Simulation summary

According to GFN1-xTB (tight binding), ordered Ge0.125Sn0.875 in P-43m (uniaxially strained by -0.8% along [110]) has a V/N of 32.6 Å3/atom.
According to LDA, Sc2InN3 in P-3m1 has a V/N of 11.4 Å3/atom.
At the vdW-DF-cx level, PtMoSi in P-62m (pressure: 3 GPa) shows a V/N of 14.5 Å3/atom.
According to vdW-DF-cx, PbSnTe2 in P4/mmm (uniaxially strained by +0.8% along [001]) has a V/N of 33.7 Å3/atom.
At the PBEsol level, CuGaSn in I4mm shows a V/N of 17.9 Å3/atom.
In experiments on BaSnO3 (Pm-3m), the volume is 13.87 Å³/atom (diffraction). At the PBE+SOC level, cubic BaSnO3 in Pm-3m shows a V/N of 14.7 Å3/atom.
According to PBE, Ca3Ag3P2Sb in P-6 has a V/N of 21.9 Å3/atom.
Measurements on BiPO4 (P21/m) find a volume of 13.44 Å³/atom (diffraction). According to r2SCAN, BiPO4 in I41/amd has a V/N of 13.1 Å3/atom.
At the rev-vdW-DF2 level, Sn5C4Ge in R3m shows a V/N of 18.4 Å3/atom.
In experiments on unstrained NiAs (P63/mmc), the volume is 14.07 Å³/atom (diffraction). According to PET-OMat-S (machine-learned potential), nickeline (NiAs) in P63/mmc (-1% biaxial strain in the (10-10) plane) has a V/N of 14.3 Å3/atom.
When AgAlTe2 (I-42d) at ambient pressure is measured, the volume is 29.31 Å³/atom (diffraction). At the PBE level, AgAlTe2 in P4/mmm (at 1 GPa) shows a V/N of 24.6 Å3/atom.
At the PET-MAD-S 1.6 (machine-learned potential) level, ordered Sc0.75Ga0.25N in Pmmm shows a V/N of 10.9 Å3/atom.
At the r2SCAN level, ZnGeSi2N4 in I-4 (pressure: 8 GPa) shows a V/N of 10.8 Å3/atom.
According to rev-vdW-DF2, TiPtS2Se2 in P2/m has a V/N of 20.7 Å3/atom.
Experimentally, Nb3Sn (Pm-3n) has a volume of 18.42 Å³/atom (diffraction). According to PBEsol, Nb3Sn in Pm-3m has a V/N of 18.2 Å3/atom.
According to PBEsol, MnCoNi6 in Pmm2 (uniaxially strained by -1% along [010]) has a V/N of 10.6 Å3/atom.
According to PBEsol, PbCdS2 in P3m1 has a V/N of 28.9 Å3/atom.
At the PBEsol level, ordered PdGe0.5Si0.5 in Pmn21 ((001) in-plane biaxial strain of +1.5%) shows a V/N of 15.4 Å3/atom.
According to PET-MAD-S 1.6 (machine-learned potential), CdZn2O3 in Imm2 ((001) in-plane biaxial strain of +0.75%) has a V/N of 13.1 Å3/atom.
At the PET-OMAD-S (machine-learned potential) level, MgZnAl4O8 in F-43m shows a V/N of 9.5 Å3/atom.
According to PBE, ordered Ge0.5Si0.5O2 in F-43m has a V/N of 19.3 Å3/atom.
According to optB88-vdW, ordered PtS0.5Se1.5 in P-1 (remark: doubtful: it relaxed to a cell whose proportions differ from the given one's by over 8%) has a V/N of 21.4 Å3/atom.
According to PBE, YCrO3 in R-3c ((0001) in-plane biaxial strain of -0.5%) has a V/N of 11.0 Å3/atom.
At the PBEsol level, GeAs2Te4 in I-4m2 (pressure: 2 GPa) shows a V/N of 26.3 Å3/atom.
At the PBE+D3(BJ) level, 1T-HfSe2 shows a V/N of 24.2 Å3/atom.
In the lab, GaS (P63/mmc) at ambient pressure shows a volume of 21.57 Å³/atom (diffraction). At the r2SCAN level, GaS in I4/mcm (pressure: 2 GPa) shows a V/N of 20.1 Å3/atom.
According to PET-OMat-S (machine-learned potential), Pt4S3Se3Te2 in Pm (uniaxially strained by +0.8% along [010]) (remark: doubtful: it relaxed to a cell whose proportions differ from the given one's by over 8%) has a V/N of 23.9 Å3/atom.
At the LDA level, La2SSe2 in P-6m2 (-0.5% biaxial strain in the (10-10) plane) shows a V/N of 32.9 Å3/atom.
According to PET-OMat-S (machine-learned potential), Ba2AlPSe6 in P4/mmm has a V/N of 26.0 Å3/atom.
At the MACE-MPA-0 (machine-learned potential) level, PbMgS2 in R-3m shows a V/N of 22.4 Å3/atom.
According to PBE, KYCr2O6 in P4/mmm has a V/N of 11.0 Å3/atom.
At the r²SCAN+D3(BJ) level, ordered HgSe0.5Te0.5 in P3m1 shows a V/N of 32.1 Å3/atom.